When ScPb2NbO6 in Amm2 is calculated with evGW0@r2SCAN, the calculated bandgap energy is 4.29 eV. As measured, ScPb2NbO6 (alloy, Pm-3m) has a band gap of 3.2 eV (optical absorption edge).

We ran PBEsol on SrTaO2 in C2/m and found that its calculated bandgap energy is 0.00 eV.

When Zn$_{3}$MgS$_{4}$ in Pmm2 is calculated with r2SCAN, the calculated bandgap energy is 2.95 eV. Experimentally, Zn0.75Mg0.25S (alloy, P63mc) has a band gap of 3.95 eV (film, 300 K, optical transmission).

We ran r2SCAN on W2Ru5Ir in Amm2 and found that its calculated bandgap energy is 0.00 eV.

When Ga$_{3}$InP$_{2}$As$_{2}$ in Cm is calculated with DSH, the calculated bandgap energy is 1.82 eV.

We ran LDA on InAl$_{2}$P$_{2}$Bi in P3m1 and found that its calculated bandgap energy is 0.00 eV.

When Ba2AlTaO6 in P4/mmm is calculated with MS-PBEl, the calculated bandgap energy is 1.09 eV.

We ran HSE06 on Cd$_{3}$Se$_{2}$Te in Imm2 and found that its calculated bandgap energy is 1.30 eV.

We ran HSE06 on InSbO3 in Pna21 and found that its calculated bandgap energy is 3.31 eV.

We ran LDA (VWN) on Ag2HgSnS3Se in Cm (+2% uniaxial strain along [010]) and found that its calculated bandgap energy is 0.00 eV.

We ran HSE06 on ZnMg$_{5}$Se$_{2}$Te$_{4}$ in P3m1 and found that its calculated bandgap energy is 2.38 eV.

When Cu$_{2}$ScBaSi$_{2}$ in P-3m1 is calculated with r2SCAN+SOC, the calculated bandgap energy is 0.00 eV.